Computed values

## K8SeS3 (Pm-3m, cubic)
PBE results
cell volume per atom: 35.7 Å³/atom

## HfZrSiGe (Pmma, orthorhombic)
PBE results
cell volume per atom: 18.6 Å³/atom

## ReMoO6 (P4/mmm), +1% biaxial strain in the (001) plane
PBEsol results
cell volume per atom: 13.7 Å³/atom

## PbSn4Te5 (I4/mmm, tetragonal)
PBEsol results
cell volume per atom: 31.6 Å³/atom

## CuBiO2 (P4mm, tetragonal)
PBEsol results
cell volume per atom: 13.9 Å³/atom

## double perovskite Ba2ZnWO6, -1.2% uniaxial strain along [110]
WC results
cell volume per atom: 13.3 Å³/atom
lab value: unstrained Ba2ZnWO6 (Fm-3m): volume = 13.37 Å³/atom (diffraction)

## cubic GaSb, -1.6% uniaxial strain along [001]
PBE+D3 results
cell volume per atom: 29.5 Å³/atom

## InGa4AsSb4 (R3m, rhombohedral), +2% biaxial strain in the (0001) plane
PBEsol results
cell volume per atom: 29.4 Å³/atom

## SrCo2P2 (I4/mmm, tetragonal), +1.6% uniaxial strain along [001]
PBEsol results
cell volume per atom: 15.9 Å³/atom
lab value: unstrained SrCo2P2 (I4/mmm): volume = 16.71 Å³/atom (diffraction)

## LaNaO2 (R-3m), at 10 GPa
PET-OMat-S (machine-learned potential) results
cell volume per atom: 18.2 Å³/atom

## Hf3Nb3Al2C4 (P3m1, trigonal), at 4 GPa
r2SCAN results
cell volume per atom: 14.0 Å³/atom

## GeHf5N8 (I-4)
PBE results
cell volume per atom: 14.8 Å³/atom

## GeSi7 (R3m, rhombohedral), -3% biaxial strain in the (0001) plane
GFN1-xTB (tight binding) results
cell volume per atom: 21.3 Å³/atom

## ZrPtS2Se2 (P2/m, monoclinic)
PBE+D3(BJ) results
cell volume per atom: 21.2 Å³/atom

## B2 PdMn, +3% biaxial strain in the (110) plane
PBEsol results
cell volume per atom: 14.6 Å³/atom
lab value: unstrained PdMn (Pm-3m): volume = 15.63 Å³/atom (diffraction)

## LuIn3 (Pm-3m), -3.6% biaxial strain in the (001) plane
CHGNet 0.3.0 (machine-learned potential) results
cell volume per atom: 24.3 Å³/atom
lab value: unstrained LuIn3 (Pm-3m): volume = 23.59 Å³/atom (diffraction)

## L10 NiCu
PBE results
cell volume per atom: 11.4 Å³/atom

## tetragonal Ruddlesden-Popper Sr3Hf2O7 (I4/mmm, tetragonal), at 3 GPa
PET-OMat-S (machine-learned potential) results
cell volume per atom: 14.6 Å³/atom

## MgSb (Pbca, orthorhombic)
PET-OMat-S (machine-learned potential) results
cell volume per atom: 29.0 Å³/atom

## TlScSSe (R3m)
PBEsol results
cell volume per atom: 23.6 Å³/atom

## TiZr2NbSi8 (Pmm2, orthorhombic)
r2SCAN results
cell volume per atom: 15.6 Å³/atom

## TaNbC2 (P-6m2, hexagonal), at 20 GPa
PBE results
cell volume per atom: 12.3 Å³/atom

## Ge4InBi3Te10 (Pm)
r2SCAN results
cell volume per atom: 33.2 Å³/atom

## HfTi3N4 (C2/m, monoclinic), -1% biaxial strain in the (100) plane
r2SCAN results
cell volume per atom: 10.0 Å³/atom